Calculated properties

According to PBEsol, Al5GaN4P2 (P3m1) has an average volume per atom of 13 Å³/atom.
According to LDA, Ge4SnS3Se2 (Imm2) (remark: doubtful: it includes the strain energy of another functional's geometry) has an E_f of -0.3 eV/atom.
At the OFR2 level, Y2SbSe (C2/m) shows a N(E) within ~0.4 eV of EF of 0.378 states/eV per atom.
According to AM05, ZnBe3SeTe3 (R3m) has a computed bandgap of 1.5 eV.
At the PBEsol level, CuAgBa2As2 (P-6m2) shows a single-crystal elastic constant C33 of 74.46 GPa, a single-crystal elastic constant C44 of 32.06 GPa, a Poisson's ratio νH in the Hill approximation of 0.251, a longitudinal wave speed cL in a polycrystal of 3.934 km s⁻¹, a shear sound speed (polycrystalline) of 2.267 km s⁻¹ and a Debye characteristic temperature from elastic data of 254.5 K.
According to LDA, PbSr3S4 (P4/mmm) has a direction-averaged hole mass mh (harmonic mean) of 0.200 m0, an arithmetic mean of the Voigt and Reuss shear moduli of 34.80 GPa, a polycrystalline Young's modulus (Hill) of 87.48 GPa, a single-crystal elastic constant C11 of 106.5 GPa and a single-crystal elastic constant C12 of 55.25 GPa.
According to PET-OMat-S (machine-learned potential), GaV2C MAX phase ([11-20] axis strained by +3.6%, remaining dimensions unchanged) has a strain energy per atom of 13.47 meV/atom and a σ (uniaxial, tension positive) of 9.500 GPa.
According to r2SCAN, TiMo2Sb (Ama2) has an electron-phonon interaction constant lambda of 0.517 and an electron mean free path λ (300 K) of 4.039 nm.
According to MACE-MPA-0 (machine-learned potential), Al8Ti3Y (R3m) (remark: without LO-TO splitting) has a highest-frequency Γ mode without LO–TO splitting of 463 cm^-1.
At the r2SCAN level, BaSiN2 (I-42d) (remark: without LO-TO splitting) shows a highest-frequency Γ mode without LO–TO splitting of 996 cm^-1.
At the PBEsol level, Ba2As2O7 (Imma) shows an average volume per atom of 13 Å³/atom.
At the MACE-MPA-0 (machine-learned potential) level, stannite SnCdCu2S4 (I-42m) shows an E_f of -0.4 eV/atom.
At the GW (G0W0 from PBEsol) level, Rb2Cs2OIBr (I4mm) shows a computed direct band gap of 2.538 eV.
According to PBEsol, Cd2BeSTe2 (Cm) has a shear sound speed (polycrystalline) of 1.976 km s⁻¹ and a Debye characteristic temperature from elastic data of 221.2 K.
According to r2SCAN, In4AlPSb4 (R3m) has an E_f of -0.2 eV/atom.
When GeO2 (P42/mnm) is measured, the electronic permittivity is 4.1 (in the basal plane). When GeO2 (amorphous) is measured, the refractive index is 1.6. According to r2SCAN, GeO2 (P2_1/c) has a lowest zone-center optical phonon frequency (negative if imaginary) of 31.91 cm^-1, an average electronic part of the relative permittivity of 2.740 and a long-wavelength index of refraction (isotropic average) of 1.655.
At the SevenNet-l3i5 (machine-learned potential) level, Rh4Ga3Ge (P4/mmm) shows a single-crystal elastic constant C44 of 28.13 GPa, a Poisson's ratio νH in the Hill approximation of 0.431, a longitudinal wave speed cL in a polycrystal of 4.551 km s⁻¹, a shear sound speed (polycrystalline) of 1.582 km s⁻¹ and a Debye characteristic temperature from elastic data of 220.5 K.
According to r2SCAN, In4NAs2Bi (P3m1) has a lowest zone-center optical phonon frequency (negative if imaginary) of 20.18 cm^-1.
At the HSE06 level, PbSr3O4 (Amm2) shows a computed direct band gap of 2.678 eV.
At the PET-MAD-S 1.6 (machine-learned potential) level, AlGa3As4 (Pmm2) shows a directionally averaged lattice thermal conductivity κL at room temperature of 31.84 W/(m·K) and an average lattice thermal conductivity of the isotopically pure crystal at room temperature of 32.38 W/(m·K).
According to r2SCAN, RbCsSF6 (P3m1) has a lowest zone-center optical phonon frequency (negative if imaginary) of 57.10 cm^-1.
At the PET-OMAD-S (machine-learned potential) level, Pb3GeSn2 (P3m1) (remark: without LO-TO splitting) shows a highest-frequency Γ mode without LO–TO splitting of 191 cm^-1.
According to rev-vdW-DF2, Au2KRbSeS (Amm2) has a direction-averaged hole mass mh (harmonic mean) of 0.817 m0.
According to HSE06, Cu2ZrHf (P4mm) has an E_f of -0.1 eV/atom.
According to vdW-DF-cx, Rb4SSe (P4/mmm) (ε_biax = +1% in the (001) plane) (remark: without LO-TO splitting) has a highest-frequency Γ mode without LO–TO splitting of 165 cm^-1.
According to PBEsol, Sc2RbF7 (Cmmm) has an E_f of -3.8 eV/atom.
According to r2SCAN, V4NiPd (P2/m) has a theoretical density of 7.902 g/cc, an average nearest-neighbor distance of 2.560 Å, a mean nearest-neighbour (NN) distance of palladium for a coordination number of 12 of 2.655 Å and a mean nearest-neighbour (NN) distance of nickel for a coordination number of 12 of 2.655 Å.
At the LDA level, TeAsCl (P63mc) shows an E_f of -0.4 eV/atom.
At the AM05 level, BaMg4La (F-43m) shows a N(E) within ~0.2 eV of EF of 0.954 states/eV per atom.
According to PBEsol, SnMg2SrSi (I4mm) has a bulk elastic modulus of 47 GPa.
At the HSE06+D3(BJ) level, ZrVS4 (Cm) shows an average volume per atom of 19 Å³/atom.
According to r2SCAN, Ga4As2BiP (I-4) (ε_biax = -0.8% in the (110) plane) has an average volume per atom of 24 Å³/atom.